Simulation summary

BeScBr in P3̄m1, No. 164
functional: PBEsol
logarithmic mean energy of the phonons that couple: 25.4 meV
London penetration depth without defects: 86 nm
coherence length without defects: 216 nm
spread of the superconducting gap over the Fermi surface: 54 %
product of λ and the phonons' mean square energy: 658 meV²

Ga(NO₂)(NO₃)₄ in C2, No. 5
functional: HSE06
calculated least direct gap: 3.68 eV

TlInTe in R3̄m, No. 166
functional: r2SCAN+rVV10
formation energy: -0.3 eV/atom

YSn₄As₅ in I4/m, No. 87
functional: linear response in r2SCAN
electron-phonon coupling λ: 0.60

Ba₂CaPbF₈ in I4/mmm, No. 139
functional: r²SCAN
volume: 17 Å³/atom

ordered TlI₀.₅Br₀.₅ in Cmcm, No. 63
functional: r2SCAN+rVV10
volume: 37 Å³/atom

half-Heusler lithium zinc nitride
functional: HSE06
volume: 10 Å³/atom
lab value: volume = 9.67 Å³/atom (diffraction)

HfMo2 in P63/mmc
functional: r2SCAN, from the optical spectrum
plasma energy of the free electrons: 4.34 eV

arsenopyrite-type RuSbTe
functional: r²SCAN
density: 8.70 g/cm³
energy above competing phases: -19 meV/atom
cohesive energy: 4.06 eV/atom
lab value: density = 8.87 g/cm³ (arsenopyrite type, 298 K, X-ray density)

barium perrhenate in I4/m, No. 87
functional: r2SCAN, of the electrons alone, at long wavelengths
refractive index: 1.527
birefringence: 0.008

Ca₃CrN₄ in P4̄2₁c, No. 114
functional: r²SCAN
formation energy: -1.0 eV/atom

K2Cd2PbAs in P4mm
functional: r²SCAN
phonon-limited resistivity at 300 K along the best direction: 23.50 μΩ cm
ratio of the highest to the lowest resistivity by direction: 22.82
phonon-limited resistivity at 77 K by Ziman's formula in r2SCAN: 8.02 μΩ cm
rise of the phonon-limited resistivity with temperature at 300 K in r2SCAN: 0.34 % per K
Drude lifetime of the electrons at 300 K in r2SCAN: 12.5 fs
plasma energy in r2SCAN: 3.36 eV